Simulation summary

Formula  Space group  experimental value  Functional  Remark  Result
ordered Sn0.5Ge0.5O2  I-4m2  -  r2SCAN  -  Hill shear modulus 69.37 GPa; isotropic Young's modulus in the Voigt–Reuss–Hill (VRH) scheme 184.3 GPa; elastic constant C11 319.4 GPa; elastic constant C12 93.03 GPa; elastic constant C13 134.3 GPa
Mn3Si (trimanganese silicide)  Pm-3n  -  HSE06  -  net spin moment 3.00 μB per atom
IrSnTe4  P2/m  -  LDA  doubtful: it includes the strain energy of another functional's geometry  enthalpy of formation -0.24 eV atom⁻¹
L12 YPd3  -  volume = 16.83 Å³/atom (diffraction)  PBEsol  -  mean atomic volume 16.7 Å^3/atom